DFT results

Crystal & Space group & Case & Theory & Result & measured \\
\hline
ClF$_5$Fe$_2$ & No. 5 & - & r2SCAN+U & largest altermagnetic band splitting 0.62 eV; average altermagnetic spin splitting 0.069 eV; energy by which the lowest altermagnetic ordering is favored over its best non-AM competitor 35.5 meV per magnetic atom & - \\
As$_2$Au$_3$KTl$_2$ & No. 166 & - & r2SCAN+rVV10 & mean atomic volume 26 Å^3/atom & - \\
O$_5$Rb$_2$Ti$_2$ & No. 12 & - & r2SCAN & crystallographic density D$_x$ 3.85 g/cm^3; signed distance to the hull of all other phases (positive above) -12 meV atom⁻¹; crystal binding energy relative to isolated atoms 5.69 eV atom⁻¹ & - \\
TaRhGe & Pnma & - & r2SCAN & occupied Rh d-band center -3.26 eV & - \\
Li3BN2 & C2/c & - & r2SCAN+rVV10 & mean atomic volume 9 Å^3/atom & Li3BN2 (P42/mnm): volume 9.45 Å³/atom (diffraction) \\
PNH3Cl3 & P-1 & no spin & r2SCAN+D4 & mean atomic volume 18 Å^3/atom & - \\
PdSiTi & No. 189 & - & r2SCAN & mean atomic volume 15 Å^3/atom & - \\
BeN$_2$Si & No. 10 & - & PBE & crystallographic density D$_x$ 3.52 g/cm^3; signed distance to the hull of all other phases (positive above) 411 meV atom⁻¹; crystal binding energy relative to isolated atoms 5.50 eV atom⁻¹ & BeN2Si (wurtzite, P63mc): density 3.12 g/cm³ (pycnometric) \\
Li2ZnB2O5 & P1 & - & HSE06 & calculated band gap E$_g$ 5.5 eV & - \\
B$_4$CTi$_3$ & No. 194 & - & r2SCAN & bulk modulus B$_0$ 257 GPa & - \\
BaO$_4$PbZr & No. 8 & - & HSE06 & formation enthalpy -2.6 eV atom⁻¹ & - \\
KTiVO5 & Pmn21 & - & r2SCAN+rVV10 & magnetization M 0.0 μ_B/atom & - \\